First-principles data

r2SCAN+rVV10 predicts that CsGeTaS$_{5}$ (space group P1) has a formation energy of -1.03 eV per atom.

GGA-PBEsol predicts that Mo$_{2}$PdAl$_{2}$B$_{2}$ (space group Cmmm) has a formation energy of -0.62 eV per atom.

r²SCAN gives RaW$_{3}$P$_{3}$ (space group P6$_{3}$/m) a formation energy of -0.45 eV per atom.

r²SCAN predicts that Pa$_{2}$HfIn$_{4}$ (space group P4/mbm) has a formation energy of 0.02 eV per atom.

r²SCAN predicts that Tm$_{2}$S$_{3}$ (space group P2$_{1}$/m) has a formation energy of -2.39 eV per atom.

r²SCAN predicts that CuHg (space group Pm$\bar{3}$m) has a formation energy of 0.18 eV per atom.

Experiment gives AgSbTe2 (Fm-3m) a formation enthalpy of -44.5 kJ/mol, or -0.115 eV/atom (298 K, EMF). r2SCAN+rVV10 gives rhombohedral AgSbTe$_{2}$ a formation energy of -0.10 eV per atom.

r2SCAN+rVV10 gives ScTaCN (space group P4/nmm) a formation energy of -1.49 eV per atom.

r²SCAN predicts that RaBeO$_{2}$ (space group Cmce) has a formation energy of -2.80 eV per atom.

r²SCAN predicts that CsRb$_{2}$LuF$_{6}$ (space group P2$_{1}$/c) has a formation energy of -3.55 eV per atom.

r²SCAN gives TlAgSb$_{2}$Te$_{4}$ (space group C2/m) a formation energy of -0.16 eV per atom.

r²SCAN gives ordered Ba$_{0.5}$Sr$_{0.5}$Hg$_{2}$ (space group Immm) a formation energy of -0.57 eV per atom.

HSE predicts that CsLuS$_{2}$ (space group P6$_{3}$/mmc) has a formation energy of -1.98 eV per atom.

r²SCAN predicts that FeRu3 (space group P63/mmc) has a formation energy of 0.10 eV per atom.

r2SCAN+rVV10 predicts that In2O2(C4O4) (space group C2/m) has a formation energy of -0.95 eV per atom.

r²SCAN predicts that LiNbF6 (space group Fm-3m) has a formation energy of -3.38 eV per atom.

r²SCAN predicts that Hf$_{2}$MoSi$_{2}$ (space group P4/mbm) has a formation energy of -0.81 eV per atom.

When ZrAl2 (P63/mmc) is measured, the formation enthalpy is -147 kJ/mol (give or take 0.024, at 298 K, from a review of thermodynamic studies). r²SCAN gives hexagonal Laves phase ZrAl$_{2}$ a formation energy of -0.61 eV per atom.

r²SCAN predicts that Ge$_{2}$Se$_{3}$Cl$_{2}$ (space group Cm) has a formation energy of -0.58 eV per atom.

r2SCAN+rVV10 gives LaBiNb2O8 (space group C2) a formation energy of -2.90 eV per atom.

GGA-PBEsol gives ScCo$_{3}$B$_{2}$ (space group P6/mmm) a formation energy of -0.61 eV per atom.

r²SCAN predicts that LaMgIn (space group P$\bar{6}$2m) has a formation energy of -0.54 eV per atom.

GGA-PBEsol predicts that PaIr3 (space group Pm-3m) has a formation energy of -0.82 eV per atom.

GGA-PBEsol gives ScAl2Si2 (space group P-3m1) a formation energy of -0.32 eV per atom.

GGA-PBEsol predicts that Zr$_{4}$P$_{3}$Te (space group P$\bar{6}$m2) has a formation energy of -1.39 eV per atom.

r²SCAN gives CaAgPb (space group P$\bar{6}$m2) a formation energy of -0.46 eV per atom.

r²SCAN gives Rh$_{2}$Ag$_{5}$AlSi$_{2}$ (space group P4/mmm) a formation energy of -0.24 eV per atom.

HSE gives CuBe$_{2}$BS$_{4}$ (space group Pc) a formation energy of -0.80 eV per atom.

r²SCAN gives Chevrel-phase KMo$_{6}$S$_{8}$ a formation energy of -0.90 eV per atom.

GGA-PBEsol gives NaAlWO5 (space group Cc) a formation energy of -2.45 eV per atom.

r2SCAN+rVV10 gives KCa$_{2}$ScO$_{4}$ (space group Cmmm) a formation energy of -3.15 eV per atom.

r²SCAN predicts that NdBO$_{3}$ (space group Pnma) has a formation energy of -3.29 eV per atom.